Calculated properties

formula & symmetry & case & functional & remark & result & measured \\
\hline
sudovikovite (platinum diselenide) & - & - & rev-vdW-DF2 & - & mean atomic volume 21 Å³/atom & volume = 20.18 Å³/atom (diffraction) \\
monoclinic ordered Sn$_{0.25}$Ge$_{0.75}$Se & Pm & -3.6% axial strain in the [010] direction & rev-vdW-DF2 & - & reciprocal of the direction-averaged inverse hole effective mass 0.332 m_0; elastic strain energy 5.322 meV/atom; σ$_{uniaxial}$ (tensile > 0) -1.926 GPa & - \\
orthorhombic BiPb$_{2}$NbO$_{6}$ & Amm2 & - & HSE06@PBE & - & calculated direct gap E$_{g}$,dir 2.755 eV & - \\
Zr3GeO8 & Immm & +1% uniaxial strain along [010] & rigid-ion Morse (force field) & - & elastic strain energy 1.803 meV/atom; σ$_{uniaxial}$ (tensile > 0) 4.773 GPa & - \\
tetragonal CaSnZr$_{2}$O$_{6}$ & P4/mmm & P = 4 GPa & PET-OMAD-S (machine-learned potential) & - & mean atomic volume 14 Å³/atom & - \\
cubic LiHgP & F-43m & - & PBE & doubtful & longitudinal sound speed in the polycrystalline material 3.704 km s⁻¹; v$_{t}$ (polycrystal) 2.120 km s⁻¹; θ$_{D}$ from the mean sound velocity 260.7 K & - \\
monoclinic AgCd$_{2}$FeO$_{4}$ & P2/m & - & PBE+D2 & - & density of states within about 0.2 eV of the Fermi energy 0.264 states/eV per atom; spin polarization near the Fermi level -0.61 %; largest atomic spin magnetic moment 3.263 μB & - \\
YScSi2O7 & C2 & - & PBE & - & average Y-site bond length (6 nearest neighbors) 2.291 Å & - \\
hexagonal HfMo$_{2}$N$_{3}$ & P-6m2 & -1.5% equibiaxial strain in (10-10) & PBE & - & density of states within about 0.4 eV of the Fermi energy 0.408 states/eV per atom; elastic strain energy 10.54 meV/atom; direction-averaged in-plane stress σ$_{ip}$ (positive for tension) -10.55 GPa & - \\
E-phase TiNiSi & - & +3% equibiaxial strain in (001) & AM05 & - & density of states within about 0.4 eV of the Fermi energy 0.597 states/eV per atom; elastic strain energy 23.66 meV/atom; direction-averaged in-plane stress σ$_{ip}$ (positive for tension) 9.087 GPa & - \\
hexagonal hafnium carbide & P6$_{3}$mc & - & PBEsol & - & density ρ 10.20 g/cm³; ⟨d$_{NN}$⟩ 2.153 Å; lattice constant a 3.573 Å; cell length c 22.44 Å; average Hf-site bond length (4 nearest neighbors) 2.161 Å & HfC (Fm-3m): density = 12.7 g/cm³ (ceramic, 298 K) \\
orthorhombic Fe$_{2}$Ni & Cmcm & - & PBE & - & density ρ 8.219 g/cm³; ⟨d$_{NN}$⟩ 2.485 Å; lattice constant a 3.575 Å; cell length b 11.13 Å; cell length c 3.460 Å & - \\
TaVSe5 & I4mm & at 4.5 GPa & SevenNet-l3i5 (machine-learned potential) & - & mean atomic volume 33 Å³/atom & - \\
orthorhombic SiZr$_{3}$O$_{8}$ & Pmm2 & - & PBE & - & density ρ 5.271 g/cm³; ⟨d$_{NN}$⟩ 1.907 Å; lattice constant a 3.466 Å; cell length b 7.146 Å; cell length c 5.465 Å; average Si-site bond length (4 nearest neighbors) 1.782 Å & - \\
trigonal ordered In$_{0.125}$Ga$_{0.875}$P & P3m1 & +3% equibiaxial strain in (0001) & LDA & - & lattice constant a 3.953 Å; cell length c 25.10 Å; density ρ 4.159 g/cm³; ⟨d$_{NN}$⟩ 2.362 Å; minimum first-shell coordination distance d$_{min}$ of P 2.338 Å; largest P–ligand distance in the first coordination shell 2.525 Å & - \\
Cd6S5Se & Cm & - & MACE-MPA-0 (machine-learned potential) & - & frequency of the lowest Γ-point optical mode (negative values denote imaginary frequencies) 36.96 cm⁻¹ & - \\
MgCdZnTe3 & P3m1 & - & PBE & - & reciprocal of the direction-averaged inverse hole effective mass 0.247 m_0; G$_{H}$ 14.93 GPa; aggregate Young's modulus Y (VRH) 39.46 GPa; elastic modulus C$_{11}$ 59.41 GPa; elastic modulus C$_{12}$ 26.18 GPa & - \\
hexagonal zirconium disulfide & P6$_{3}$mc & - & LDA & - & calculated E$_{gap}$ 0.7 eV & ZrS2 (P-3m1): band gap = 1.7 eV \\
monoclinic HfWTi$_{2}$Si$_{4}$ & Pm & - & PBE & - & lattice constant a 5.032 Å; cell length b 3.712 Å; cell length c 6.535 Å; density ρ 7.759 g/cm³; ⟨d$_{NN}$⟩ 2.500 Å; angle between the a and c axes of the conventional cell 90.10 degrees & - \\
Ba2SrTi3O9 & Cmmm & -1.5% biaxial strain in the (001) plane & PBEsol & - & calculated direct gap E$_{g}$,dir 1.926 eV & - \\
trigonal GaAlBAs$_{3}$ & P3m1 & - & PBE & - & frequency of the lowest Γ-point optical mode (negative values denote imaginary frequencies) 60.33 cm⁻¹ & - \\
hexagonal ordered Hf$_{0.5}$Zr$_{0.5}$ & P-6m2 & P = 1.5 GPa & PBEsol & - & volumetric strain -1.363 % & - \\
monoclinic CrTiCN & Cm & (001) in-plane biaxial strain of +1.5%, no out-of-plane cell relaxation & r²SCAN+rVV10 & - & density of states within about 0.4 eV of the Fermi energy 0.147 states/eV per atom; largest atomic spin magnetic moment 2.360 μB & - \\
trigonal TaNbC & P3m1 & - & PET-OMAD-S (machine-learned potential) & - & frequency of the lowest Γ-point optical mode (negative values denote imaginary frequencies) 140.9 cm⁻¹ & - \\
Sr2ZrSnO6 & I4/m & - & HSE06@PBE & - & calculated direct gap E$_{g}$,dir 6.044 eV & - \\
rhombohedral Ta$_{5}$CO$_{4}$ & R-3m & P = 3 GPa & PBE & - & density of states within about 0.2 eV of the Fermi energy 0.457 states/eV per atom & - \\
W2N & P42/mnm & - & r²SCAN & - & mean atomic volume 12 Å³/atom & - \\
trigonal discandium carbide & P-3m1 & - & PBE & - & mean atomic volume 18 Å³/atom & - \\
monoclinic BaAl$_{2}$ZrO$_{6}$ & P2$_{1}$/m & - & PBEsol & - & lattice constant a 5.309 Å; cell length b 9.688 Å; cell length c 5.391 Å; density ρ 4.534 g/cm³; ⟨d$_{NN}$⟩ 1.871 Å; angle between the a and c axes of the conventional cell 90.40 degrees & - \\
In$_{2}$GaSe$_{2}$S & - & nanosheet, +0.75% uniaxial strain along the shortest lattice vector & PBEsol & - & elastic strain energy 0.282 meV/atom; in-plane uniaxial stress (+ tensile, − compressive) 0.420 N/m & - \\
calcite calcium carbonate & R-3c & (0001) in-plane biaxial strain of +1.6%, no out-of-plane cell relaxation & PBEsol & - & reciprocal of the direction-averaged inverse hole effective mass 2.576 m_0; elastic strain energy 3.516 meV/atom; direction-averaged in-plane stress σ$_{ip}$ (positive for tension) 3.274 GPa & - \\
CrGeO3 & R-3 & - & r²SCAN & - & E$_{f}$ -1.8 eV/atom & - \\